DFT results

orthorhombic Al4Cu3Ag3La2 [Amm2], -1.6% uniaxial strain along [010] / DFT-PBE / mean atomic volume 18.8 Å³/atom
trigonal Ca6As3Br2Cl [P31m] / PBE+D3(BJ) / mean atomic volume 30.2 Å³/atom
monoclinic Ni3Co5Fe8 [P2/m], -1.6% biaxial strain in the (001) plane / DFT-PBE / mean atomic volume 11.3 Å³/atom
KSn2Cl5 [I4/mcm], at 2 GPa / PET-OMAD-S (machine-learned potential) / mean atomic volume 24.1 Å³/atom
cubic Rb2SiF6 [Fm-3m], +0.5% uniaxial strain along [111] / DFT-PBEsol / mean atomic volume 16.5 Å³/atom
trigonal Mg2SiO4 [P-3m1], -1% uniaxial strain along [0001] / MACE-MPA-0 (machine-learned potential) / mean atomic volume 10.8 Å³/atom [observed: unstrained Mg2SiO4 (Pnma): volume = 10.36 Å³/atom (295 K, diffraction)]
trigonal Ni2Co4FeMn [P3m1], -2% biaxial strain in the (0001) plane / MEAM (force field) / mean atomic volume 11.0 Å³/atom
MgSnO2 [Pm] / SevenNet-0 (machine-learned potential) / mean atomic volume 15.9 Å³/atom